Computed values

Formula  Symmetry  Method  Remark  Result  observed
tetragonal CdCuTlTe2  #119  r2SCAN+rVV10  -  calculated Eg (direct) 1.33 eV  -
triclinic Ti2FeZnO6  #1  r2SCAN+U  -  theoretical density 4.95 g/cm^3; decomposition energy (negative if stable) 7 meV per atom  -
YOCl  R-3m  rev-vdW-DF2  -  heat of formation -3.3 eV/atom  YOCl (P4/nmm): formation enthalpy = -1005 kJ/mol (powder, 298 K, solution calorimetry in 4 N HCl)
chalcopyrite AgTlSe2  -  r2SCAN with spin-orbit coupling  -  E_inv (r2SCAN, negative for inverted bands) -0.52 eV  -
orthorhombic MnCu2GeSe4  -  r²SCAN  -  maximum local magnetic moment 4.25 μ_B; net magnetization 0.00 T; energy change from FM to the most stable non-FM ordering -8 meV per magnetic atom  -
orthorhombic CrSBr  #59  r2SCAN+rVV10  the magnetic order is undecided  net spin moment 1.0 μ_B/atom  saturation moment per atom = 0.9167 μB (orthorhombic layered van der Waals, single crystal, in a saturating field, magnetization)
orthorhombic Mn2CsO3  #20  r2SCAN+U  the magnetic order is undecided  maximum local magnetic moment 3.87 μ_B; net magnetization 0.00 T; energy change from FM to the most stable non-FM ordering -52 meV per magnetic atom  -
cubic Mn2VTa  #225  r²SCAN  -  atomic volume 13 Å³/atom  -
rhombohedral MnLi2TeO6  #148  GGA-PBEsol  -  maximum local magnetic moment 2.33 μ_B; net magnetization 0.00 T; energy change from FM to the most stable non-FM ordering -11 meV per magnetic atom  -
monoclinic TiSi2O6  #5  r2SCANh  -  atomic volume 14 Å³/atom  -
cubic NiBa2SbO6  #225  r2SCAN+U  -  atomic volume 13 Å³/atom  -
LuMg2TaO6  R3  HSE  -  calculated energy band gap 6.3 eV  -
orthorhombic Al2SrO4  #62  r²SCAN  -  calculated energy band gap 5.2 eV  Al2SrO4 (P21): optical gap = 6.5 eV (onset of fundamental absorption in VUV spectra)
hexagonal Be3PdCa2  #194  r²SCAN  -  calculated energy band gap 0.0 eV  -
triclinic MnCoF8  #2  r2SCAN+U  -  maximum local magnetic moment 2.40 μ_B; net magnetization 0.59 T  -
rhombohedral BeK4P2  #166  HSE  -  calculated Eg (direct) 1.85 eV; theoretical density 1.67 g/cm^3; decomposition energy (negative if stable) -77 meV per atom  -